{"formula": "YNb₂Pd₉", "sg": "P4/mmm", "case": "neutral niobium-on-palladium antisite (NbPd) (site 3 of 4), 24-atom supercell, referenced to the pure elements", "xc": "DFT (r2SCAN)", "defect formation energy [eV]": -0.02}
{"formula": "La2GeI2", "case": "sheet", "xc": "DFT-PBEsol", "electron affinity [eV]": 4.51}
{"formula": "Zn₁₂In", "sg": "C2/m", "case": "neutral indium-on-zinc antisite (InZn) (site 3 of 3), supercell of 26 atoms", "xc": "DFT-PBEsol", "density of states within about 0.4 eV of the Fermi level [states/eV per atom]": 0.302}
{"formula": "CdSn3Se4", "sg": "R-3m", "case": "(10-10) surface, 4.8 Å film", "xc": "DFT-PBEsol", "remark": "doubtful: the cells may differ in a second way, such as a distortion that only some of them made, so their differences needn't come from the stated change", "surface energy [J/m²]": 0.30}
{"formula": "Rh3Sn", "sg": "Pm-3m", "case": "Zn substituting for Sn, 25% Zn", "xc": "DFT (LDA)", "density of states within about 0.4 eV of the Fermi level [states/eV per atom]": 1.158}
{"formula": "fluorite-type PtSn₂", "xc": "hybrid DFT (HSE06)", "density of states within about 0.4 eV of the Fermi level [states/eV per atom]": 0.298}
{"formula": "tetragonal perovskite SrHfO₃", "case": "ruthenium dopant on a hafnium site (RuHf), 1 of 6 replaced", "xc": "hybrid DFT (HSE06)", "calculated gap between filled and empty levels [eV]": 1.320, "net spin moment of the cell [μB]": 2, "largest spin moment on one atom [μB]": 1.579}
{"formula": "Ti₃FeRu₅Si₃", "sg": "Imm2", "xc": "r2SCAN+rVV10", "remark": "doubtful: the gap is so narrow that the bands may be inverted", "hole mass (harmonic mean over directions) [m_e]": 0.240}
{"formula": "MnCoPtAl", "sg": "F-43m", "case": "(110) surface, 4.2 Å film", "xc": "GAM", "remark": "doubtful: it includes the strain energy of another functional's geometry", "surface energy [J/m²]": 1.96}
{"formula": "NiAl₂", "case": "thin film exposing the (100) face, t_film ≈ 8 Å, surface ∥ parent {100}_tet, Si replacing the outermost Al", "xc": "DFT-PBEsol", "mean distance to the nearest neighbour [Å]": 2.431, "height between the outermost atoms [Å]": 5.978, "distance from a replaced site to the nearest atom of the rest of the film [Å]": 2.534}
{"formula": "beta-Ag₂MoO₄", "xc": "DFT (LDA)", "remark": "doubtful: it includes the strain energy of another functional's geometry", "energy of formation [eV per atom]": -1.32, "lab value": "formation enthalpy = -838.2 kJ/mol (powder, 298.15 K, solution calorimetry)"}
{"formula": "YScTe₃(010)", "sg": "P2₁/m", "case": "film thickness 6.3 Å", "xc": "DFT (r2SCAN)", "ionization potential [eV]": 5.25}
{"formula": "Y₃TiFe₈", "sg": "Cm", "case": "nickel dopant on an iron site (NiFe) (site 2 of 4), 1 of 24 replaced", "xc": "DFT (r2SCAN)", "remark": "doubtful", "substitution energy [eV]": -0.80}
{"formula": "Bi₅Sb₃O₁₄", "sg": "P1̄", "xc": "DFT (r2SCAN)", "remark": "doubtful: the cell and its end members may not have kept one structure", "energy of mixing from Bi4O7 and Sb4O7 in the P-1 structure [meV/atom]": -43.88}
{"formula": "NbWS4", "sg": "R3m", "case": "As substituting for S (site 3 of 8), 1 in 24", "xc": "PET-OMat-S (machine-learned potential)", "remark": "doubtful: it includes the strain energy of another functional's geometry", "substitution energy [eV]": 2.00}
{"formula": "La₂ScGe₂(100)", "sg": "P4/mbm", "case": "film thickness 14.9 Å", "xc": "DFT (LDA)", "remark": "doubtful: it includes the strain energy of another functional's geometry", "surface energy [J/m²]": 1.42}